{"formula": "double perovskite barium nickel tungstate", "xc": "LDA", "largest spin moment on one atom [μB]": 1.565, "expt.": "ordered moment = 2.3 μB (perovskite, for Ni, neutron diffraction)"}
{"formula": "hexagonal yttrium oxide", "sg": "#164", "xc": "PBEsol0", "theoretical smallest direct gap [eV]": 6.808, "expt.": "Y2O3 (bixbyite, Ia-3): band gap = 5.5 eV"}
{"formula": "MnFe2Ni9", "sg": "#164", "case": "biaxial ε_∥ = +1.5%, (0001) plane", "xc": "PBEsol", "volume [Å³ per atom]": 11}
{"formula": "Cu3TeS3Cl", "sg": "#160", "case": "-2.4% biaxial strain parallel to (10-10), zero out-of-plane strain", "xc": "PBE", "energy relative to the unstrained cell [meV/atom]": 10.44, "mean in-plane stress, positive in tension [GPa]": -3.385}
{"formula": "lutetium nickel borocarbide", "sg": "#139", "case": "at a pressure of 2 GPa", "xc": "PBE", "lattice constant a [Å]": 3.459, "lattice constant c [Å]": 10.52, "density [g/cm³]": 8.601, "mean distance to the nearest neighbour [Å]": 1.843, "shortest distance from C to its first shell of neighbours [Å]": 1.489, "longest distance from C to its first shell of neighbours [Å]": 1.489, "expt.": "LuNi2B2C (I4/mmm) at ambient pressure: a = 3.464, c = 10.631 Å (diffraction)"}
{"formula": "In2GaAlO6", "sg": "#187", "xc": "LDA", "remark": "doubtful", "hole mass (harmonic mean over directions) [m_e]": 1.809}
{"formula": "Fe2Co3Ni2", "sg": "I4mm", "xc": "MEAM (force field)", "bulk modulus [GPa]": 190}
{"formula": "Mo4S3Se5", "sg": "#156", "case": "biaxial ε_∥ = +1.6%, (0001) plane", "xc": "PBE+D3(BJ)", "energy relative to the unstrained cell [meV/atom]": 6.978, "mean in-plane stress, positive in tension [GPa]": 3.720}
{"formula": "RuPt4", "sg": "#139", "case": "+1.5% biaxial strain parallel to (001), zero out-of-plane strain", "xc": "SevenNet-0 (machine-learned potential)", "energy relative to the unstrained cell [meV/atom]": 11.17, "mean in-plane stress, positive in tension [GPa]": 7.504}
{"formula": "Ba2ZrTiO6", "sg": "#123", "xc": "SevenNet-l3i5 (machine-learned potential)", "remark": "without LO-TO splitting", "highest zone-center phonon frequency [cm⁻¹]": 668}
{"formula": "GaAlNSb", "sg": "R3m", "xc": "LDA", "formation energy [eV per atom]": -0.2}
{"formula": "YSc2InN4", "sg": "#166", "xc": "TPSS", "formation energy [eV per atom]": -1.4}